Calculated properties

- PdPt2Au2 (Pmmn): DFT (r2SCAN) volume 16.1 Å³/atom
- orthorhombic titanium tungsten oxide TiWO4 (Cmmm, #65): r²SCAN+U net magnetic moment 0.00 μB/atom
- monoclinic strontium aluminum oxide SrAl2O4 (C2, #5): DD-RSH-CAM with spin-orbit coupling theoretical band gap 8.25 eV; vs expt.: SrAl2O4 (P21): optical gap = 6.5 eV (onset of fundamental absorption in VUV spectra)
- monoclinic Li2Ni2(SO4)3 (Cc, #9): r²SCAN+U theoretical band gap 4.13 eV
- tetragonal titanium osmium germanide Ti3Os5Ge2 (P4/mbm, #127): DFT (r2SCAN) density 13.55 g/cm³, energy above competing phases 353 meV/atom, cohesive energy 6.41 eV/atom, states at Fermi level 0.22 per eV per atom
- monoclinic potassium copper chloride K4CuCl5 (C2/m, #12): DFT (r2SCAN) hole self-trapping energy 1.15 eV, depth of the self-trapped hole's level 1.97 eV
- tetragonal CsRbInGaO4 (I-4, #82): hybrid DFT (HSE06) theoretical band gap 3.92 eV
- orthorhombic intermetallic FeAl6 (Cmcm, #63): DFT (r2SCAN) spin polarisation of the current, negative for the minority spin 0.00 %, lowest plasma frequency of any direction 1.81 eV, highest plasma frequency of any direction 4.02 eV, resistivity times mean free path 22.8 10⁻¹⁶ Ω m², resistivity times mean free path, along the best axis 16.4 10⁻¹⁶ Ω m², resistivity times mean free path, along the worst axis 59.1 10⁻¹⁶ Ω m²